First-principles data

Formula & Symmetry & System & experiment & Functional & Remark & Result \\
\hline
orthorhombic Ba$_{3}$P$_{3}$O$_{10}$Cl & Pca2$_{1}$, #29 & at the r²SCAN equilibrium geometry & - & LAK & - & calculated band-gap energy 5.87 eV \\
tetradymite-type Sb$_{2}$Te$_{2}$Se & - & - & - & LAK & - & formation energy per atom -0.12 eV per atom \\
orthorhombic perovskite GaNdO$_{3}$ & - & - & - & DFT (LDA) & - & formation energy per atom -3.00 eV per atom \\
hcp Dy & P6$_{3}$/mmc, #194 & - & volume = 31.53 Å³/atom (49 K, diffraction) & revPBE & - & mean atomic volume 33.0 Å³/atom \\
rocksalt EuS & - & - & - & HSE06+D3 & - & calculated smallest direct gap 0.67 eV \\
cubic intermetallic Ni$_{2}$ZrAl & Fm$\bar{3}$m, #225 & - & a = 6.12 Å & r2SCAN-L & - & unit-cell parameter a 6.103 angstrom \\
tetragonal TlSe & - & after r2SCAN+rVV10 structural relaxation & band gap = 0.74 eV (298 K) & DD-r2SCANH & without spin–orbit coupling, which may invert its bands & calculated band-gap energy 0.55 eV \\
rocksalt LaP & - & - & volume = 27.18 Å³/atom (diffraction) & PBE0 & - & mean atomic volume 27.8 Å³/atom \\
CrB & Cmcm & - & - & DFT-HSE06 & - & site-resolved spin magnetic moment of Cr 1.30 μ_B \\
FeGe(OH)6 & P1 & - & - & PBE+D3 & D3 may have made this false & polycrystalline shear modulus G 51.1 GPa; polycrystalline elastic modulus E 128 GPa; polycrystalline Poisson's ratio ν 0.250 \\
Na2Ti3O7 & P21/m & - & - & DFT-HSE06 & - & unit-cell parameter a 8.570 angstrom; lattice constant b 3.776 angstrom; unit cell dimension c 9.128 angstrom; β angle 101.66 degrees \\
hexagonal Yb$_{2}$Ni$_{12}$P$_{7}$ (ytterbium nickel phosphide) & P$\bar{6}$, #174 & - & volume = 12.36 Å³/atom (diffraction) & revPBE & - & mean atomic volume 12.6 Å³/atom \\
seligmannite (CuPbAsS$_{3}$) & - & - & volume = 22.44 Å³/atom (diffraction) & revPBE+D3 & - & mean atomic volume 21.3 Å³/atom \\
ThO2 & Fm-3m & - & volume = 14.63 Å³/atom (diffraction) & DFT-r2SCAN & - & mean atomic volume 14.7 Å³/atom \\
cubic NH$_{4}$Cl & P$\bar{4}$3m, #215 & - & NH4Cl (solid, Pm-3m): bulk modulus = 18.2 GPa (single crystal, 300 K, from single-crystal elastic constants, cubic) & DFT (LDA) & - & compression modulus 36 GPa \\
MnP-type PtGe & - & - & a = 5.719, b = 3.697, c = 6.084 Å (diffraction, on the paper's own axes) & optB86b-vdW & - & unit-cell parameter a 5.795 angstrom; lattice constant b 3.728 angstrom; unit cell dimension c 6.129 angstrom \\